formula  space group  case  theory  remark  result  measured
MgCu₃S₈  P2₁  wavelength: 633, thickness: 10  r²SCAN, from the optical spectrum  -  plasma frequency of the conduction electrons 2.87 eV  -
Ga₂PtSe₄  P2/m  -  r²SCAN+rVV10  -  volume 23.6 A^3/atom  -
TaTi₂Ge₂  Pmc2₁  -  r²SCAN  -  heat of formation -0.61 eV atom⁻¹  -
Al₂SrC₂  P3̄m1  -  r²SCAN+rVV10  -  mh* along the heaviest direction 1.42 m_e; splitting between the top two valence bands at the VBM 0.00 eV; minimum energy separation to the next conduction band for states near the CBM 3.06 eV; smallest energy separation to the next band among states near the valence band maximum 0.00 eV; limited electron density-of-states effective mass 1.06 m_e  -
shandite-type Pb₂Rh₃Se₂  -  -  r²SCAN  -  volume 20.1 A^3/atom  -
Zn₂CdCu₂Ca  Cmmm  -  r²SCAN  -  energy relative to competing phases 33 meV/atom; density of states at the Fermi energy 0.42 per eV per atom  -
AuAgRb  P4/nmm  -  vdW-DF3-opt2  -  heat of formation -0.06 eV atom⁻¹  -
orthorhombic ScLaO₃  -  -  r²SCAN  -  rigidity modulus 86 GPa; Young's modulus (Y) 221 GPa  -
NiCa₆O₈  Fm3̄m  -  r²SCAN  -  net magnetization 0.00 μB per atom  -
CuSi4P3  R3m  -  r²SCAN  -  theoretical density 3.05 g cm⁻³; energy relative to competing phases 79 meV/atom; E_coh 4.22 eV atom⁻¹; density of states at the Fermi energy 0.02 per eV per atom  -
FeAgSe₂  Pmc2₁  -  r²SCAN  -  mh* along the heaviest direction 1.61 m_e; splitting between the top two valence bands at the VBM 0.57 eV; minimum energy separation to the next conduction band for states near the CBM 0.00 eV; smallest energy separation to the next band among states near the valence band maximum 0.34 eV  -
MgIrIn2  Fm-3m  -  r²SCAN  -  net magnetization 0.00 μB per atom  -
YbCdGe  P-62m  -  PBEsol, Reuss's bound at 300 K  -  BR (300 K, PBEsol) 59 GPa  -
PdCaP  P6̄m2  wavelength: 633, thickness: 10  r²SCAN, from the optical spectrum  -  plasma frequency of the conduction electrons 5.35 eV  -
Li2PdAg2  P4/mmm  -  r²SCAN  -  heat of formation -0.24 eV atom⁻¹  -
GeS₂  Pmc2₁  -  r²SCAN+rVV10  -  volume 23.0 A^3/atom  GeS2 (I-42d): volume = 22.88 Å³/atom (diffraction)
Ni₃ScLuB₆  Amm2  -  r²SCAN  -  bulk modulus B 210 GPa  -
PbPtMg  F4̄3m  -  r²SCAN+rVV10, for the best-conducting or the mean polarisation  -  lowest plasmon resonance energy (max-conductivity or avg. polarization) 2.64 eV  -
LuNiGeSi2  Cmmm  -  r²SCAN  -  vF 7.39 10⁵ m/s  -
Au₂Sb₄Te₃  P3̄m1  -  r²SCAN  -  volume 27.5 A^3/atom  -
Pb3UO6  Pnma  -  HSE06  -  calculated Eg 2.84 eV  -
MgLaSiAs  P3̄m1  -  phonons alone in PBEsol, at 300 K  -  electron mean free path at 300 K 9.0 nm  -
Ir₃Pa₂Y₃  P6₃/mcm  -  r²SCAN  -  theoretical density 11.82 g cm⁻³; energy relative to competing phases 67 meV/atom; E_coh 6.55 eV atom⁻¹; density of states at the Fermi energy 1.26 per eV per atom  -
YBaLiTe₃  Cmcm  gap: HSE06, wavelength: 589, thickness: 500  r²SCAN with independent particles and HSE06's gap  -  polarization anisotropy of the absorption onset 0.28 eV; α at λ = 589 nm 0.09 per μm; photovoltaic efficiency limit for an absorber thickness of 500 nm 12.5 %; ε∞ (IPA) 6.76  -
HgLi₂Cl₂  I4/mmm  -  an independent-particle absorption spectrum (r²SCAN+rVV10, shifted to HSE06's gap)  -  ε∞ (IPA) 4.27; long-wavelength birefringence in the independent-particle approximation 0.140; independent-particle refractive index in the long-wavelength limit 2.07; polarization anisotropy of the absorption onset 0.28 eV; calculated absorption onset offset E_onset − Eg 1.65 eV  -
GaNH₆  Cmc2₁  -  r²SCAN  -  main component Vzz of the gallium EFG tensor 16.59 10²¹ V/m²; gallium quadrupole asymmetry parameter 0.03; ν_NQR(⁶⁹Ga) 34.30 MHz; ⁶⁹Ga quadrupole coupling constant 68.58 MHz  -
PbSr₃O₄  Fmm2  start: r²SCAN  GW (G0W0 from r²SCAN)  -  calculated Eg 3.92 eV  -
MgTeCl₆  R3  -  r²SCAN+rVV10  -  heat of formation -1.31 eV atom⁻¹  -
NbHoO₄  C2/c  -  r²SCAN  4f moments left out  net magnetization 0.00 μB per atom  -
NbS₂ICl  P1̄  -  optB86b-vdW  -  theoretical density 4.24 g cm⁻³; energy relative to competing phases 5 meV/atom  -
Ba2LuBiO6  Fm-3m  -  r²SCAN+rVV10  -  volume 15.4 A^3/atom  -
AlCo₂Si₃  P4̄m2  -  PBEsol with the coupling to phonons  -  electronic specific heat coefficient γ 10.61 mJ/(mol K²)  -